Computed values

chalcopyrite zinc tin antimonide, -3% biaxial strain parallel to (110) / HSE06 hybrid DFT / a-axis length: 6.295 Å / cell parameter along the c axis: 12.30 Å / theoretical density: 5.831 g cm⁻³ / mean NN distance: 2.650 Å / shortest Sn nearest-neighbour distance: 2.778 Å / maximum first-shell Sn–neighbour separation r_max: 2.808 Å; vs expt.: unstrained ZnSnSb2 (chalcopyrite, I-42d): a = 6.273, c = 12.546 Å (298 K), density = 5.752 g/cm³ (X-ray)
CoCuCl₃I (P1, no. 1) / DFT (PBEsol) / a-axis length: 5.578 Å / lattice parameter b: 5.795 Å / cell parameter along the c axis: 6.245 Å / theoretical density: 3.642 g cm⁻³ / mean NN distance: 2.242 Å
C₃H₁₂AlN (R3m, no. 160), at 3 gigapascals / HSE06+D3 / a-axis length: 8.664 Å / cell parameter along the c axis: 6.128 Å / theoretical density: 1.114 g cm⁻³ / mean NN distance: 1.228 Å / shortest N nearest-neighbour distance: 1.465 Å / maximum first-shell N–neighbour separation r_max: 1.465 Å
AlPd₃Ni₃Ti₅ (Imm2, no. 44), at 3 gigapascals / r2SCAN meta-GGA / a-axis length: 4.115 Å / lattice parameter b: 12.10 Å / cell parameter along the c axis: 6.741 Å / theoretical density: 7.535 g cm⁻³ / mean NN distance: 2.566 Å / shortest Al nearest-neighbour distance: 2.511 Å
ZnCdMg₂O₄ (Pm, no. 6) / DFT (PBEsol) / a-axis length: 5.320 Å / lattice parameter b: 3.329 Å / cell parameter along the c axis: 5.816 Å / theoretical density: 4.682 g cm⁻³ / mean NN distance: 1.990 Å / cell angle beta (conventional cell): 90.42 deg
C11H20N2O3 (P1) / rVV10 / a-axis length: 5.895 Å / lattice parameter b: 6.950 Å / cell parameter along the c axis: 7.651 Å / theoretical density: 1.287 g cm⁻³ / mean NN distance: 1.136 Å; vs expt.: a = 6.006, b = 6.878, c = 7.972 Å (single crystal, 298 K, single-crystal X-ray diffraction, on the paper's own axes)
SnCdPb₂Se₂S₂ (Pm, no. 6), +1.6% biaxial strain parallel to (100) / r2SCAN meta-GGA / a-axis length: 7.186 Å / lattice parameter b: 4.251 Å / cell parameter along the c axis: 20.69 Å / theoretical density: 6.838 g cm⁻³ / mean NN distance: 2.839 Å / shortest Pb nearest-neighbour distance: 2.893 Å
CuPdRh₆ (C2/m, no. 12), -0.75% biaxial strain parallel to (001) / r2SCAN meta-GGA / a-axis length: 8.417 Å / lattice parameter b: 11.30 Å / cell parameter along the c axis: 7.623 Å / theoretical density: 12.09 g cm⁻³ / mean NN distance: 2.640 Å / shortest Pd nearest-neighbour distance: 2.673 Å
Hf₂NaN₃ (P3̄m1, no. 164) / DFT (PBEsol) / a-axis length: 3.232 Å / cell parameter along the c axis: 8.301 Å / theoretical density: 9.329 g cm⁻³ / mean NN distance: 2.221 Å
Al₄Co₃Rh (P4/mmm, no. 123), +0.75% uniaxial deformation along [001] / r2SCAN meta-GGA / a-axis length: 2.862 Å / cell parameter along the c axis: 11.52 Å / theoretical density: 6.822 g cm⁻³ / mean NN distance: 2.471 Å / shortest Rh nearest-neighbour distance: 2.552 Å / maximum first-shell Rh–neighbour separation r_max: 2.948 Å
Al₃InSbAs₃ (P3m1, no. 156), -1% biaxial strain parallel to (0001) / HSE06 hybrid DFT / a-axis length: 4.123 Å / cell parameter along the c axis: 13.77 Å / theoretical density: 4.441 g cm⁻³ / mean NN distance: 2.494 Å / shortest In nearest-neighbour distance: 2.582 Å / maximum first-shell In–neighbour separation r_max: 2.807 Å
MoNb₂As₆ (C222, no. 21) / r2SCAN meta-GGA / a-axis length: 4.814 Å / lattice parameter b: 8.320 Å / cell parameter along the c axis: 7.777 Å / theoretical density: 7.797 g cm⁻³ / mean NN distance: 2.624 Å
TiZrSnBaO₆ (P4mm, no. 99), -0.75% biaxial strain parallel to (001) / r2SCAN meta-GGA / a-axis length: 3.951 Å / cell parameter along the c axis: 8.978 Å / theoretical density: 5.817 g cm⁻³ / mean NN distance: 2.073 Å / shortest Ti nearest-neighbour distance: 1.771 Å / maximum first-shell Ti–neighbour separation r_max: 2.192 Å
Zn2SnAs3 (Cm) / r2SCAN meta-GGA / a-axis length: 7.056 Å / lattice parameter b: 12.30 Å / cell parameter along the c axis: 4.090 Å / theoretical density: 5.439 g cm⁻³ / mean NN distance: 2.474 Å / cell angle beta (conventional cell): 125.4 deg
MgCd3S2Se2 (Fmm2) / HSE06 hybrid DFT / a-axis length: 8.423 Å / lattice parameter b: 8.440 Å / cell parameter along the c axis: 11.92 Å / theoretical density: 4.575 g cm⁻³ / mean NN distance: 2.527 Å
ordered W₀.₇₅Mo₀.₂₅O₃ (I4mm, no. 107), +2% biaxial strain parallel to (110) / HSE06 hybrid DFT / a-axis length: 7.489 Å / cell parameter along the c axis: 8.148 Å / theoretical density: 6.104 g cm⁻³ / mean NN distance: 1.806 Å / shortest O nearest-neighbour distance: 1.692 Å / maximum first-shell O–neighbour separation r_max: 1.902 Å
WNb₂TaSe₈ (Pmm2, no. 25) / r2SCAN+D3(BJ) / a-axis length: 3.416 Å / lattice parameter b: 12.92 Å / cell parameter along the c axis: 5.927 Å / theoretical density: 7.505 g cm⁻³ / mean NN distance: 2.562 Å
ZrMo3S8 (Imm2), -2% biaxial strain in the (010) plane / r2SCAN+D3(BJ) / a-axis length: 3.188 Å / lattice parameter b: 24.62 Å / cell parameter along the c axis: 5.564 Å / theoretical density: 4.833 g cm⁻³ / mean NN distance: 2.412 Å / shortest S nearest-neighbour distance: 2.395 Å
Cs₂HI (P4/mbm, no. 127), +0.5% biaxial strain parallel to (001) / r2SCAN meta-GGA / a-axis length: 8.936 Å / cell parameter along the c axis: 4.353 Å / theoretical density: 3.762 g cm⁻³ / mean NN distance: 3.313 Å / shortest H nearest-neighbour distance: 3.099 Å / maximum first-shell H–neighbour separation r_max: 3.099 Å
C₇H₅As (Pc, no. 7) / HSE06+D3 (remark: doubtful: two programs disagree under rVV10) / a-axis length: 4.081 Å
Ni₃VSe₄ (P4̄2m, no. 111), -1% biaxial strain parallel to (001) / r2SCAN meta-GGA / a-axis length: 5.258 Å / cell parameter along the c axis: 5.470 Å / theoretical density: 5.962 g cm⁻³ / mean NN distance: 2.337 Å / shortest Se nearest-neighbour distance: 2.330 Å / maximum first-shell Se–neighbour separation r_max: 2.380 Å
Ti₂Zr₂CN₃ (R3m, no. 160), -1.2% uniaxial deformation along [0001] / r2SCAN meta-GGA / a-axis length: 3.162 Å / cell parameter along the c axis: 30.40 Å / theoretical density: 6.287 g cm⁻³ / mean NN distance: 2.197 Å / shortest Zr nearest-neighbour distance: 2.248 Å / maximum first-shell Zr–neighbour separation r_max: 2.289 Å
Sn₄CuPd₂Ni (C2/m, no. 12), -1.2% uniaxial deformation along [001] / r2SCAN meta-GGA / a-axis length: 12.74 Å / lattice parameter b: 4.053 Å / cell parameter along the c axis: 6.951 Å / theoretical density: 8.907 g cm⁻³ / mean NN distance: 2.608 Å / shortest Pd nearest-neighbour distance: 2.628 Å
CoRh₂MgC (P4/mmm, no. 123) / r2SCAN meta-GGA / a-axis length: 4.043 Å / cell parameter along the c axis: 3.777 Å / theoretical density: 8.095 g cm⁻³ / mean NN distance: 2.118 Å